DFT results

CaNi3Zn8 in C2 | r2SCAN meta-GGA | volume per atom: 14.4 Å^3/atom
Sc2AuN in R-3m | r2SCAN meta-GGA | volume per atom: 15.8 Å^3/atom
Ba2Sr3O(O2)4 in C2 | r2SCAN meta-GGA | bulk modulus K: 74 GPa
AgSbO3 in C2/m | r2SCAN meta-GGA | volume per atom: 14.2 Å^3/atom; vs experimental value: AgSbO3 (Fd-3m): volume 13.44 Å³/atom (298 K, diffraction)
phosphorus sesquisulfide in Pnma | r²SCAN+rVV10 | mass density: 2.15 g/cm³ | energy relative to competing phases: 4 meV per atom | cohesive energy per atom: 3.50 eV/atom; vs experimental value: P4S3 (phase not stated): density 2.03 g/cm³ (290 K, orthorhombic)
SrV2As2O8 in P4bm | r²SCAN+U | heat of formation: -2.18 eV/atom
BiAlS3 in Cm | r²SCAN+rVV10 | mass density: 4.61 g/cm³ | energy relative to competing phases: 29 meV per atom | cohesive energy per atom: 3.92 eV/atom
Cu3MoAsSe3 in Cmc21 | r2SCAN meta-GGA | mass density: 5.70 g/cm³ | energy relative to competing phases: 11 meV per atom | cohesive energy per atom: 3.80 eV/atom
MnFe3GeTe2 in P63/mmc, elements: metals | r2SCAN meta-GGA | ΔE for the lowest-energy site swap of two unlike atoms: 0.51 eV
Ti4Al2ON(0001) in P-3m1 | r2SCAN meta-GGA | specific surface energy: 1.86 J/m^2
Ge3I4Br2 in P-3m1 | r²SCAN+D4 | bulk modulus K: 16 GPa
Ba4CaSiOTe2 in I4/mcm | HSE06 hybrid DFT | theoretical energy band gap: 1.24 eV